formula	space group	case	functional	remark	result	measured
Zr2HfBa3As6	C2/m	on the lattice of Ba3HfZr2P6	HISS	-	N(E) within ~0.4 eV of EF 0.098 states/eV per atom	-
C4H6N4O3S2	P-1	at 6 GPa	r2SCAN+D3(BJ)	-	volume per atom 8.6 Å³/atom	C4H6N4O3S2 (P-1) at ambient pressure: volume 10.81 Å³/atom (100 K, diffraction)
LiH3NI	P21	-	MACE-MPA-0+D3(BJ) (machine-learned potential)	-	formation energy from the elements -0.88 eV atom⁻¹	-
ScLiNaSbS4	P2/m	-	GGA-PBEsol	-	hole effective mass (harmonic mean over directions) 0.297 m₀	-
Ir8Te5S7	P1	-2.4% biaxial strain in the (001) plane	PBE0-1/3	-	theoretical E_gap 1.65 eV	-
La3TaS7	Cmcm	+3% biaxial strain in the (001) plane, other dimensions held	r²SCAN	-	theoretical min. direct gap 1.575 eV	-
Mg2CdZnO4	P3m1	+1.2% biaxial strain in the (0001) plane	PET-MAD-S 1.6 (machine-learned potential)	-	total energy per atom referenced to zero strain 1.831 meV per atom; direction-averaged in-plane stress σip (positive for tension) 1.822 GPa	-
Ir2SrSiGe	I4mm	-	r²SCAN	-	volume per atom 18.5 Å³/atom	-
Pb2ZnCa4	R-3m	-	GGA-PBEsol	-	formation energy from the elements -0.49 eV atom⁻¹	-
Ga6PAs5	R3	-	SCAN	doubtful: it includes the strain energy of another functional's geometry	formation energy from the elements -0.38 eV atom⁻¹	-
Be2Hg2MgTe5	R3m	at 1 GPa	r²SCAN	-	ΔV/V0 -2.121 %	-
AlZnRh4Sc2	P4/mmm	-	vdW-DF3-opt1	-	volume per atom 14.6 Å³/atom	-
Hf2Ti2Ge3	C2/m	-	MACE-MPA-0 (machine-learned potential)	without LO-TO splitting	highest optical phonon frequency at Γ 236 cm⁻¹	-
Ni7Pt	Cmmm	+2.4% biaxial strain in the (001) plane	MEAM (force field)	-	total energy per atom referenced to zero strain 9.667 meV per atom; direction-averaged in-plane stress σip (positive for tension) 5.709 GPa	-
CaAg2Cl4	C2/m	on the lattice of Ag2CaBr4	GFN1-xTB (tight binding)	-	shear modulus (VRH average) 6.98 GPa; polycrystalline Young's modulus (Hill) 16.60 GPa; Hill-averaged Poisson ratio 0.189; vL (polycrystal) 2.371 km/s; transverse sound velocity vt of the polycrystalline aggregate 1.469 km/s	-
Co4HfSc3	Pmmm	-0.75% biaxial strain in the (001) plane	GGA-PBEsol	-	N(E) within ~0.2 eV of EF 0.535 states/eV per atom; near-EF spin polarization 30.06 %; largest single-site spin moment (m_max) 0.469 Bohr magnetons; total energy per atom referenced to zero strain 1.452 meV per atom; direction-averaged in-plane stress σip (positive for tension) -1.780 GPa	-
GaCu2Ba	R-3m	-	r2SCAN+D3(BJ)	doubtful: it includes the strain energy of another functional's geometry	formation energy from the elements -0.22 eV atom⁻¹	-
double perovskite TaLa2NaO6	-	+0.8% biaxial strain in the (100) plane	GGA-PBEsol	-	total energy per atom referenced to zero strain 0.934 meV per atom; direction-averaged in-plane stress σip (positive for tension) 1.585 GPa	-
ZnHg2Cd2Se5	I-4m2	+2% uniaxial strain along [001], other dimensions held	HSE	-	theoretical E_gap 0.71 eV	-
AuPb	P63/mmc	-	r²SCAN	-	N(E) within ~0.2 eV of EF 0.324 states/eV per atom; average band velocity magnitude at EF 12.22 10⁵ m/s; shear modulus (VRH average) 16.39 GPa; polycrystalline Young's modulus (Hill) 45.54 GPa; elastic stiffness constant C11 80.21 GPa; elastic stiffness constant C12 62.11 GPa	-
monoclinic tetrabromomethane	-	at 6 GPa	HSE06+D3(BJ)	-	volume per atom 22.1 Å³/atom	CBr4 (C2/c) at ambient pressure: volume 31.88 Å³/atom (diffraction)
lead metatantalate	Pmma	-	M08-SO	-	theoretical min. direct gap 7.287 eV	-
TiZr2Hf2O10	R3m	-	r²SCAN	-	cell parameter a 3.558 Å; lattice parameter c 43.12 Å; mass density 7.874 g cm⁻³; avg. NN distance rNN 2.140 Å	-
tin(IV) oxide	Fd-3m	-1.2% uniaxial strain along [110]	HSE	-	volume per atom 14.7 Å³/atom	unstrained SnO2 (P42/mnm): volume 11.91 Å³/atom (diffraction)
NiPtCoMn	Pmmm	-	vdW-DF2	-	theoretical E_gap 0.00 eV	-
Sn4N2TeSe	P-6m2	-	HSE	-	volume per atom 20.5 Å³/atom	-
Hf5C4N	R-3m	-	PET-OMat-S (machine-learned potential)	without LO-TO splitting	highest optical phonon frequency at Γ 672 cm⁻¹	-
chalcopyrite ZnGeP2	I-42d	-0.5% biaxial strain in the (110) plane	GAM	doubtful	conduction-band effective mass 0.26 m₀	-
MnAlSi	P4/nmm	-	GGA-PBEsol	-	elastic stiffness constant C13 93.02 GPa; elastic stiffness constant C33 304.1 GPa; elastic stiffness constant C44 62.60 GPa; largest single-site spin moment (m_max) 1.601 Bohr magnetons; magneto-crystalline anisotropy energy per atom (positive values indicate an easy axis) 0.089 meV per atom; uniaxial magnetocrystalline anisotropy constant Ku (positive for easy axis) 1.044 MJ/m³	-
Co2LaB2	I4/mmm	-	OFR2	-	formation energy from the elements -0.55 eV atom⁻¹	-
PtWS4	C2/m	-	r²SCAN	-	theoretical E_gap 0.00 eV	-
Ni6PdFe5	Immm	-	EAM (force field)	-	B0 143 GPa	-